Simulation summary

tetragonal Be₁₂Mo in I4/mmm by DFT-r2SCAN -> energy of formation -0.13 eV per atom
monoclinic Nb₇Hf₃ in C2/m, non-spin-polarized by DFT-r2SCAN -> energy of formation 0.04 eV per atom
trigonal BeSO₄ in P3₁21 by G₀W₀@r2SCAN -> theoretical excess of the least direct gap over the band gap by G0W0, before the exciton 0.18 eV
trigonal Zr₂MgBr₆ in P3̄m1 by r2SCAN+rVV10 -> mass that the first step gives off as Br 23.3 %
monoclinic HfAsO₄Cl in P2₁/m by DFT-r2SCAN -> net moment 0.00 μB per atom
tetragonal PaSbTe in P4/nmm, non-spin-polarized by r2SCAN+rVV10 -> shear modulus 40.2 GPa, Young's modulus 103 GPa
cubic RaIBr in F4̄3m by r2SCAN+rVV10 -> net moment 0.00 μB per atom
monoclinic CoSbO₄ in P2/c by a test of r2SCAN+U's magnetic order (no splitting calculated) -> mean altermagnetic splitting in HSE06 0.000 eV
orthorhombic Bi₃Hg₂K₃ in Cmcm by r2SCAN+rVV10 -> volume 34.0 Å³ per atom
Ba2FeMoO6 in P4/mmm by r2SCAN+U -> volume 13.2 Å³ per atom [expt.: Ba2FeMoO6 (Fm-3m): volume 13.13 Å³/atom (diffraction)]
monoclinic Cu₂Li₃O₄ in C2/m, double counting: following, kelvin: 600 by PBEsol+DMFT at 600 K, paramagnetic -> paramagnet's gap by DMFT 0.0 eV, mass enhancement by DMFT 2.2, electronic heat capacity coefficient γ by DMFT, per formula unit 30.9 mJ/(mol K²), paramagnet's largest lasting local moment along one axis by DMFT 0.4 μB, largest instantaneous local moment along one axis by DMFT 0.88 μB
tetragonal MnBaLiSb₂ in I4̄m2 by DFT-r2SCAN -> energy of formation -0.81 eV per atom
Ni2Mn3O8 in C2/m by DFT-PBE -> volume 10.0 Å³ per atom
orthorhombic Co₄FeY in Cmmm by DFT-r2SCAN -> density 7.49 g/cm³, energy above competing phases 67 meV/atom, cohesive energy 4.71 eV/atom, states at Fermi level 0.83 per eV per atom
Be4BP in I41/amd by r2SCAN+rVV10 -> volume 9.6 Å³ per atom
double perovskite UYBa₂O₆ by DFT-r2SCAN (remark: the magnetic order is undecided) -> largest atomic moment 0.88 μB, magnetisation 0.00 T, lead of parallel spins over the best other order 0.0 meV per magnetic atom